Computed values

zinc aluminum selenide (ZnAl₂Se₄) (space group P-42m), uniaxial [110] strain of +1.5% / HISS / mean atomic volume: 23.9 Å³/atom [measured: unstrained ZnAl2Se4 (I-4): volume 23.58 Å³/atom (diffraction)]
magnesium lanthanum titanium oxide (MgLa₂TiO₆) (space group R-3) / r2SCAN+D3(BJ) / ΔE_f: -3.61 eV atom⁻¹
Cd₄S₂SeTe (space group Amm2) / Stillinger-Weber (force field) / mean atomic volume: 27.7 Å³/atom
cadmium magnesium sulfide (CdMg₃S₄) (space group R3m), pressurized to 0.5 GPa / PBEsol / theoretical E_gap: 2.19 eV
YAuSSe (space group Cmm2) / r2SCAN+SOC / ΔE_f: -1.37 eV atom⁻¹
Cu-Ag-Pd compound CuAg₂Pd (space group I4/mmm) / optB88-vdW / lowest zone-centre optic mode frequency (negative when imaginary): 109.2 1/cm
Ti-Au-Al compound TiAuAl₂ (space group P4/mmm) / MS-PBEl / average DOS within approximately ±0.2 eV of the Fermi level: 0.444 states/eV per atom / mean magnitude of the group velocity on the Fermi surface: 5.251 10⁵ m/s
Zr₂NbCN₂ (space group Imm2) / PBEsol / mean atomic volume: 11.6 Å³/atom